First-principles data

Task: estimate the r2SCAN result for tetragonal Mn2In3 in P4/m, No. 83 (remark: not the ground state).
Answer: cell volume per atom 20 Å^3/atom

Q: What does r2SCAN give for tetragonal Cs3NaS2 in P-4m2, No. 115?
A: The average electron effective mass is 0.37 m₀.

Q: What does rVV10 give for triclinic C15H10O2 in P-1, No. 2 (at 4.5 GPa)?
A: The hole effective mass (harmonic mean over directions) is 1.333 m₀.

Q: What does PBEsol give for cubic Rb2ScRuO6 in Fm-3m, No. 225 (lattice parameters set to K2ScRuO6 values)?
A: The Voigt-Reuss-Hill Poisson ratio ν_VRH is 0.263, the longitudinal sound velocity vl (polycrystalline) is 7.256 km s⁻¹, the isotropic aggregate VS is 4.115 km s⁻¹ and the θD from the mean sound velocity is 588.1 K.

Task: estimate the r²SCAN+rVV10 result for hexagonal Cr2MoVN4 in P-6m2, No. 187 (-2.25% biaxial (0001) strain at constant perpendicular cell length).
Answer: mean density of states in a window of roughly ±0.2 eV centred on EF 0.430 states/eV per atom, total energy per atom referenced to zero strain 23.69 meV per atom and ⟨σ∥⟩ (tension positive) -20.80 GPa

Q: What does r2SCAN give for RuCoPt2Al6 in P3m1?
A: The calculated band gap is 0.0 eV.

Q: What does HSE06 give for orthorhombic CdSnAs2 in Pmn2_1, No. 31?
A: The calculated band gap is 0.0 eV.
As measured, CdSnAs2 (chalcopyrite, I-42d) has a band gap of 0.26 eV.

Task: estimate the TPSS result for tetragonal MnLi3Zn4 in P4/mmm, No. 123 (lattice parameters set to MnAg3Zn4 values).
Answer: magnetic moment 0.4 Bohr magnetons per atom

Task: estimate the r2SCAN result for wurtzite LiBr in P63mc (at 3 GPa).
Answer: cell volume per atom 23 Å^3/atom
Experiment gives LiBr (Fm-3m) at ambient pressure a volume of 20.81 Å³/atom (diffraction).

Q: What does r²SCAN-L give for monoclinic Ru2Pt2Ni5 in C2/m, No. 12?
A: The magnetic moment is 0.3 Bohr magnetons per atom.

Q: What does PBEsol give for minium (Pb3O4) (-2.4% uniaxial strain parallel to [110])?
A: The average electron effective mass is 0.35 m₀.

Task: estimate the HSE06 result for tetragonal LaPdPtGe2 in I-4m2, No. 119.
Answer: formation energy from the elements -1.0 eV/atom